With vdW-DF-cx, we obtain for ZrTiSi4 (space group C2/m) (-0.8% biaxial strain in the (100) plane) an average DOS within approximately ±0.4 eV of the Fermi level of 0.260 states/eV per atom.
With PBE+D3(BJ), we obtain for ZrSSe (space group C2/m) (+1.5% uniaxial strain along [010]) a calculated E_g^dir of 0.568 eV.
With WC, we obtain for CeNiAs (space group P63/mmc) a magnetic moment of 0.00 μB/atom.
Calculations on HfZrSi2O8 (space group I-4m2) with DFT-LDA yield a calculated E_g^dir of 4.811 eV.
With HSE06@PBE, we obtain for ordered InP0.8As0.2 (space group Imm2) a calculated bandgap energy of 0.82 eV.
With GGA-PBE, we obtain for strontium aluminum niobate (Sr2AlNbO6) (space group P4/mmm) (uniaxial strain ε = -0.75% along [100]) an electron effective mass m* of 0.40 mₑ.
With GGA-PBE, we obtain for YGa3N4 (space group Pm-3m) a volume of 11.4 Å^3/atom.
Calculations on Zn5SSe3Te (space group Imm2) with HSE yield a calculated E_g^dir of 2.107 eV.
Calculations on Sn2ZrSiO6 (space group Amm2) (at the lattice parameters of Ge2ZrSiO6) with r²SCAN yield a directionally averaged hole effective mass (harmonic mean) of 0.464 mₑ.
With GGA-PBE, we obtain for SnZnTe2 (space group R-3m) a volume of 28.1 Å^3/atom.
Calculations on BaSr2Cr6O12 (space group P-6) with PBE+U yield a heat of formation of -2.54 eV/atom.
With r²SCAN, we obtain for Ni2SO (space group P4/mmm) (remark: doubtful) an average DOS within approximately ±0.2 eV of the Fermi level of 0.751 states/eV per atom and a mean Fermi speed of 4.908 10⁵ m/s.
With HSE06@PBE, we obtain for indium monotelluride (InTe) (space group C2/m) (remark: doubtful: the step to a band edge, which was taken from another method's bands, may not hold here) a calculated E_g^dir of 0.620 eV. As measured, InTe (I4/mcm) has a band gap of 0.22 eV (polycrystal, optical absorption).
Calculations on a two-dimensional (2D) nanosheet of CdPb3O4 with RPBE yield a calculated bandgap energy of 2.25 eV.
With GFN1-xTB (tight binding), we obtain for ordered Ga1.5Al0.5O3 (space group Cm) (uniaxial strain ε = +0.8% along [010]) an elastic strain energy of 0.381 meV atom⁻¹ and a uniaxial stress (tension positive) of 1.368 GPa.
Calculations on Mg2Zn5O7 (space group Cm) (+2.4% biaxial strain in the (001) plane) with GGA-PBEsol yield a volume of 12.2 Å^3/atom.
With GGA-PBE, we obtain for calcium magnesium silicide (CaMgSi) (space group Pnma) (ε = +2.4% along [001], all other strain components zero) (remark: without LO-TO splitting) a top zone-centre optical mode of 278 cm⁻¹.
With Stillinger-Weber (force field), we obtain for a sheet of WMoS4 (+4% biaxial strain in its plane) an elastic strain energy of 36.47 meV atom⁻¹ and an average in-plane stress σ_2D (+ tensile, − compressive) of 4.697 N/m.
Calculations on NbMoN2 (space group P3m1) (at p = 4 GPa) with GGA-PBEsol yield a calculated bandgap energy of 0.00 eV.
Calculations on FePd6Au (space group P4/mmm) with GGA-PBE yield a magnetic moment of 0.63 μB/atom.
Calculations on ordered Mg0.75Zn0.25S (space group Pm-3m) (-2.25% isotropic strain within the (001) plane) with RPBE yield a volume of 17.5 Å^3/atom.
Calculations on AgPO3 (space group R-3c) with SevenNet-l3i5 (machine-learned potential) (remark: without LO-TO splitting) yield a top zone-centre optical mode of 519 cm⁻¹.
Calculations on cuprostibite (dicopper antimonide) with r²SCAN yield a unit-cell parameter a of 4.001 angstrom, a c-axis length of 6.055 angstrom, a ρ of 8.527 g/cm³, a mean nearest-neighbour (NN) spacing of 2.592 angstrom, a minimum first-shell coordination distance d_min of Cu of 2.567 angstrom and a largest Cu–ligand distance in the first coordination shell of 2.836 angstrom. In the lab, Cu2Sb (P4/nmm) shows a = 3.99, c = 6.09 Å (Cu2Sb type) and a density of 8.42 g/cm³ (cuprostibite, calculated from cell, natural mineral, X-ray).
Calculations on Sn4S5Se3 (space group Cm) with DFT-LDA yield an electron effective mass m* of 0.34 mₑ.
Calculations on BaMg2Bi2 (space group P-3m1) with rev-vdW-DF2 yield a calculated E_g^dir of 0.345 eV.
With GGA-PBE, we obtain for CoVO4 (space group Cmmm) (+2% isotropic strain within the (100) plane) a volume of 9.6 Å^3/atom.
Calculations on ZrO2 (space group Fm-3m) (on the lattice of CeO2) with GGA-PBE yield a softest optical mode frequency at q = 0 (negative if unstable) of -174.8 cm⁻¹.
With GGA-PBE, we obtain for RuNi3Ge3Si (space group Pm) (-1.2% biaxial strain in the (001) plane) an average DOS within approximately ±0.2 eV of the Fermi level of 0.276 states/eV per atom, an elastic strain energy of 3.228 meV atom⁻¹ and an average in-plane stress (σ_xx + σ_yy)/2 (tensile > 0) of -3.111 GPa.
Calculations on AgBiCl4 (space group C2/m) with PBE+D3(BJ) yield a mean bond length between the Bi site and its 4 nearest neighbours of 2.731 angstrom.
Calculations on FeSi-type manganese monosilicide (+1% biaxial strain in (001), no Poisson relaxation) with GGA-PBE yield a magnetic moment of 0.50 μB/atom. Experimentally, unstrained MnSi (P213) has a saturation moment per atom of 0.2 μB (below Curie temperature).
Calculations on TaNbSe3 (space group P21/m) (uniaxial strain ε = -1.5% along [010]) with GGA-PBE yield a unit-cell parameter a of 6.667 angstrom, a b of 3.382 angstrom, a c-axis length of 9.301 angstrom, a ρ of 8.338 g/cm³, a mean nearest-neighbour (NN) spacing of 2.584 angstrom and a minimum first-shell coordination distance d_min of Ta of 2.534 angstrom.
With PBE+U, we obtain for Eu2Ni7In16 (space group Cmmm) a magnetic moment of 0.58 μB/atom.